First-principles data

BaLaGe (Cmcm); DFT (r2SCAN); volume: 37.0 Å³ per atom
MgMnNi2C (P4/mmm); DFT (r2SCAN); volume: 11.4 Å³ per atom
Fr2GeS3 (C2/m); r2SCAN+rVV10; volume: 34.9 Å³ per atom
Yb2Ru3Ga10 (P4/mbm); DFT (r2SCAN); volume: 16.5 Å³ per atom [measured: volume = 16.40 Å³/atom (293 K, diffraction)]
Na10CaSn12 (I-43m); DFT (r2SCAN); volume: 30.6 Å³ per atom [measured: volume = 30.42 Å³/atom (293 K, diffraction)]
Rh2Pt4Sb (C2/m); DFT (r2SCAN); volume: 15.5 Å³ per atom
Sr2InGeSe5 (Cmc2_1); r2SCAN+rVV10; volume: 26.4 Å³ per atom
Sr3Pd3In8 (Immm); DFT (r2SCAN); volume: 25.2 Å³ per atom
Fe2MnSi (P4/mmm); DFT (r2SCAN); volume: 11.6 Å³ per atom [measured: Fe2MnSi (Fm-3m): volume = 10.92 Å³/atom (diffraction)]
TlAg2IrCl6 (R-3); r2SCAN+rVV10; volume: 25.6 Å³ per atom
ordered Sr0.5Ca0.5Y (P4mm); DFT (r2SCAN); volume: 40.5 Å³ per atom
Co2ClF3 (C2/m); r2SCAN+U+rVV10; volume: 15.5 Å³ per atom
FrTi3F9 (C2/m); r2SCAN+U; volume: 15.8 Å³ per atom
Mg2Pd3Sb (P-3m1); DFT (r2SCAN); volume: 16.6 Å³ per atom
Pr2NiCoO6 (R-3); r2SCAN+U; volume: 11.3 Å³ per atom
CsWAsO6 (Ima2); DFT (r2SCAN); volume: 13.7 Å³ per atom
BaCa3Rh (Pmma); DFT (r2SCAN); volume: 38.4 Å³ per atom
RaCo2F6 (P-31m); r2SCAN+U; volume: 16.4 Å³ per atom
CsAgCuCl4 (P2_1/m); r2SCAN+U+rVV10; volume: 26.4 Å³ per atom
Tl2Ni3PtSe6 (P-3m1); DFT (r2SCAN); volume: 22.5 Å³ per atom
MnF4 (P2_1/c); r2SCAN+U+rVV10; volume: 11.7 Å³ per atom
CsK2At3 (P-3m1); r2SCAN+rVV10; volume: 50.5 Å³ per atom
Rb4UPu3Te8 (R-3m); r2SCAN+rVV10; volume: 38.7 Å³ per atom
BaCa2Zr2O7 (Imm2); DFT (r2SCAN); volume: 14.6 Å³ per atom
Fr2CdSe2 (Ibam); r2SCAN+rVV10; volume: 39.3 Å³ per atom
C2H10As2N2O4 (C2/c); r2SCAN+rVV10; volume: 9.6 Å³ per atom [measured: volume = 9.94 Å³/atom (293 K, diffraction)]
Sr3AlGe3 (C2/m); DFT (r2SCAN); volume: 27.0 Å³ per atom
Y2Pd4Al5 (Fmmm); DFT (r2SCAN); volume: 18.2 Å³ per atom
SrCuZn(PO4)2 (P-1); r2SCAN+U; volume: 11.7 Å³ per atom
ScCoP (P-62m); DFT (r2SCAN); volume: 13.8 Å³ per atom
Pd3Ag4 (Immm); DFT (r2SCAN); volume: 16.1 Å³ per atom
KScGeSe3 (P21/m); r2SCAN+rVV10; volume: 26.9 Å³ per atom